{"formula": "Nb3Au", "sg": "Pm-3n", "case": "+1% biaxial strain in the (110) plane", "xc": "DFT (LDA)", "mean density of states in a window of roughly ±0.2 eV centred on EF [states/eV per atom]": 1.373, "strain-induced change in total energy [meV/atom]": 2.955, "mean biaxial stress (tension positive) [GPa]": 2.840}
{"formula": "Ag2InAlS2Se2", "sg": "P1", "xc": "HISS", "bulk elastic modulus [GPa]": 59}
{"formula": "PtTe", "sg": "R-3m", "xc": "LDA (VWN)", "mean density of states in a window of roughly ±0.2 eV centred on EF [states/eV per atom]": 0.469, "mean Fermi speed [10⁵ m/s]": 7.907}
{"formula": "calcium yttrium carbide (CaYC4)", "sg": "Cmmm", "case": "+3% uniaxial strain along [001]", "xc": "optB88-vdW", "mean density of states in a window of roughly ±0.2 eV centred on EF [states/eV per atom]": 0.157, "strain-induced change in total energy [meV/atom]": 6.002, "applied uniaxial stress (σ > 0 for tension) [GPa]": 4.081}
{"formula": "CdLiFrTeSe", "sg": "C2221", "xc": "DSH", "calculated minimum direct energy gap [eV]": 2.985}
{"formula": "VF2Cl2", "sg": "P2/c", "case": "at 4.5 GPa", "xc": "MS1", "net spin moment [μB/atom]": 0.2}
{"formula": "TlSe-type In0.5Ga0.5Te", "xc": "DFT (LDA)", "V/N [Å³/atom]": 28}
{"formula": "InCuSiSe4", "sg": "I-4", "xc": "DFT (PBEsol)", "lowest optical phonon frequency at Γ (imaginary shown as negative) [cm-1]": 62.10}
{"formula": "iron oxide (Fe2O5)", "sg": "C2/m", "xc": "PBEsol+SOC", "remark": "not the ground state", "net spin moment [μB/atom]": 0.5}
{"formula": "tantalum vanadium molybdenum oxide (TaV2MoO6)", "sg": "R3", "case": "at 7.5 GPa", "xc": "MS1", "remark": "doubtful", "V/N [Å³/atom]": 11}
{"formula": "tantalum selenide (TaSe2)", "sg": "R-3m", "case": "+3% biaxial strain in the (0001) plane", "experiment": "unstrained TaSe2 (P63/mmc): volume = 21.67 Å³/atom (diffraction)", "xc": "rVV10", "V/N [Å³/atom]": 24}
{"formula": "hafnium telluride (HfTe2)", "sg": "P63mc", "xc": "optB88-vdW", "remark": "without LO-TO splitting", "highest-frequency Γ mode without LO–TO splitting [cm-1]": 177}